Calculated properties

LDA run on SnSi₃Ge₄ [Pmm2] finished: cell volume per atom = 22.6 Å³/atom
rev-vdW-DF2 run on hexagonal MoTe₂ finished: unit-cell parameter a = 3.534 angstrom, cell length c = 14.06 angstrom, ρ = 7.669 g/cm³, avg. NN distance r_NN = 2.731 angstrom; vs experiment: a = 3.517 Å (2H), density = 7.7 g/cm³ (hexagonal, 298 K)
rigid-ion Morse (force field) run on BaSrTi2O6 [Pm], at 4 GPa (remark: doubtful) finished: cell volume per atom = 12.2 Å³/atom
PBEsol run on NiPtIr₂Si₄ [Pm], +2.4% biaxial strain in the (100) plane finished: cell volume per atom = 14.4 Å³/atom
rev-vdW-DF2 run on GeSi₃C [R3m], +3.6% biaxial strain in the (0001) plane finished: theoretical band gap = 0.00 eV
LDA run on HfGeO₄ [Cmmm], +2% biaxial strain in the (001) plane, other dimensions held finished: electron band mass = 0.34 m_0
PBEsol run on RuSTe [Cm], +1% biaxial strain in the (001) plane finished: N(E) within ~0.2 eV of E_F = 0.578 states/eV per atom, ΔE vs. the undeformed cell = 2.402 meV per atom, average of the two in-plane principal stresses (tension taken as positive) = 1.992 GPa
LDA run on FeBaO₃ [Pm3̄m], +1.5% shear strain between [001] and [110] finished: net magnetization = 0.69 μ_B/atom; vs experiment: unstrained FeBaO3 (cubic perovskite, Pm-3m): saturation moment per atom = 0.7 μB (powder, in a saturating field, magnetisation)
PBE+U run on FeRuBi₂O₆ [R3] finished: N(E) within ~0.2 eV of E_F = 0.420 states/eV per atom, spin polarisation in the vicinity of the Fermi level = -81.96 %, largest local spin magnetic moment μ_spin = 4.084 Bohr magnetons
PBE+D3(BJ) run on GaAuBa₂H₈ [P4mm] finished: ρ = 5.780 g/cm³, avg. NN distance r_NN = 2.095 angstrom, unit-cell parameter a = 3.793 angstrom, cell length c = 10.97 angstrom, mean distance between the H site and its first-shell neighbors = 2.454 angstrom
PBE run on HfZrO4 [P21/m] finished: electron band mass = 0.83 m_0
PW91 run on AlInPSb [R3m] finished: N(E) within ~0.2 eV of E_F = 0.074 states/eV per atom
PBEsol run on Al₄N₃As [Pmm2] (remark: doubtful: the k-mesh, or the interpolation on it, may be too coarse) finished: N(E) within ~0.2 eV of E_F = 0.104 states/eV per atom
PBE+D3(BJ) run on ReW₃S₈ [Pmm2] finished: cell volume per atom = 17.3 Å³/atom
Stillinger-Weber (force field) run on CdHgZnS3 [P3m1] (remark: without LO-TO splitting) finished: maximum zone-center phonon frequency (no LO-TO splitting) = 444 cm-1
PET-OMat-S (machine-learned potential) run on Zn₄Hg₄S₇Se [P3m1], -3% uniaxial strain along [0001] finished: lowest optical phonon frequency at Γ (imaginary shown as negative) = 18.53 cm-1